{"formula": "Sc2AuAl3", "sg": "Pmm2", "xc": "PBEsol", "remark": "without LO-TO splitting", "highest-frequency Γ mode without LO–TO splitting [cm^-1]": 384}
{"formula": "ordered Ba0.5Sr2.5SiO5", "sg": "Fmm2", "case": "ε_biax = -1.2% in the (001) plane", "xc": "GW (G0W0@r²SCAN)", "calculated bandgap energy [eV]": 5.68}
{"formula": "Fe5Ga", "sg": "Cmmm", "xc": "PBEsol+SOC", "calculated bandgap energy [eV]": 0.00}
{"formula": "Hf3S5Te", "sg": "R3", "xc": "r²SCAN+D3(BJ)", "V/N [A^3/atom]": 24.4}
{"formula": "NaLuPo2", "sg": "R-3m", "xc": "WC", "electron effective mass m* [m_e]": 0.42}
{"formula": "HfSi5C4Ge2", "sg": "P3m1", "xc": "PBEsol", "calculated bandgap energy [eV]": 0.00}
{"formula": "CsBr3 (cesium tribromide)", "sg": "R-3m", "xc": "HSE06", "calculated lowest direct band-gap energy E_dir [eV]": 3.467}
{"formula": "CaAgO2", "sg": "P4/mmm", "case": "keeping the SrAgO2 lattice", "xc": "HSE06", "DOS within ~0.2 eV of EF [states/eV per atom]": 0.129}
{"formula": "Mg5CdSe6", "sg": "P31m", "xc": "PET-OMAD-S (machine-learned potential)", "formation energy referenced to the P63mc phases of CdSe and MgSe [meV atom⁻¹]": 2.025}
{"formula": "CsCl-type PdAl", "case": "sheared by +2.25% between the [110] and [001] axes", "xc": "MEAM (force field)", "lowest zone-centre optic mode frequency (negative when imaginary) [cm^-1]": 245.2}
{"formula": "CoPdAg2In", "sg": "P3m1", "xc": "MACE-MPA-0 (machine-learned potential)", "remark": "without LO-TO splitting", "highest-frequency Γ mode without LO–TO splitting [cm^-1]": 191}
{"formula": "Pb6S2Se3Te", "sg": "P2/m", "xc": "r2SCAN", "formation energy [eV/atom]": -0.64}
{"formula": "YScSb", "sg": "P4/nmm", "xc": "PBEsol", "V/N [A^3/atom]": 24.7}
{"formula": "MgSc2Pd3", "sg": "P4/mmm", "xc": "PET-OMat-S (machine-learned potential)", "polycrystalline shear modulus in the Voigt-Reuss-Hill approximation [GPa]": 32.48, "Hill Young's modulus EH [GPa]": 87.80, "elastic stiffness c11 [GPa]": 125.4, "elastic stiffness c12 [GPa]": 88.13, "elastic stiffness c13 [GPa]": 85.29, "elastic stiffness c33 [GPa]": 118.8}
{"formula": "ZrRuRhZn", "sg": "Pmmm", "xc": "SevenNet-l3i5 (machine-learned potential)", "compression modulus [GPa]": 190}
{"formula": "V2Fe", "sg": "P-3m1", "case": "external pressure of 2.5 GPa", "xc": "HSE06", "remark": "without LO-TO splitting", "highest-frequency Γ mode without LO–TO splitting [cm^-1]": 332}
{"formula": "CsSrBiBr6", "sg": "P312", "xc": "CAM-B3LYP", "lowest zone-centre optic mode frequency (negative when imaginary) [cm^-1]": 21.86}
{"formula": "ordered SnS0.5SeTe0.5", "sg": "P3m1", "xc": "rev-vdW-DF2", "formation energy [eV/atom]": -0.27}
{"formula": "8H-silicon carbide", "case": "uniaxially strained by +1.5% along [1-100]", "xc": "PBEsol", "lowest zone-centre optic mode frequency (negative when imaginary) [cm^-1]": 108.4, "mean electronic dielectric constant ε∞": 7.193, "static refractive index n(0) averaged over directions": 2.682, "observed": "unstrained SiC (3C, F-43m): electronic permittivity 6.52 (index squared extrapolated to zero photon energy, refractive index extrapolation); unstrained SiC (4H, P63mc): refractive index 2.6 (300 K, approximate, below the gap and above infrared absorption bands)"}
{"formula": "BeCaSnSiP4", "sg": "I-4", "xc": "PET-MAD-S 1.6 (machine-learned potential)", "remark": "without LO-TO splitting", "highest-frequency Γ mode without LO–TO splitting [cm^-1]": 468}
{"formula": "LiBaSb", "sg": "P-6m2", "xc": "PBEsol", "remark": "without LO-TO splitting", "highest-frequency Γ mode without LO–TO splitting [cm^-1]": 354}
{"formula": "ZrMoS4", "sg": "Pm", "xc": "HSE06+D3(BJ)", "V/N [A^3/atom]": 18.5}
{"formula": "ZnCN2", "sg": "I-42d", "case": "at 4 GPa", "xc": "MACE-MPA-0 (machine-learned potential)", "V/N [A^3/atom]": 12.8, "observed": "ZnCN2 (I-42d) at ambient pressure: volume 13.16 Å³/atom (293 K, diffraction)"}
{"formula": "ZrTa2C", "sg": "Cmmm", "case": "biaxially strained by +2% in the (001) plane, cell otherwise fixed", "xc": "optPBE-vdW", "remark": "without LO-TO splitting", "highest-frequency Γ mode without LO–TO splitting [cm^-1]": 701}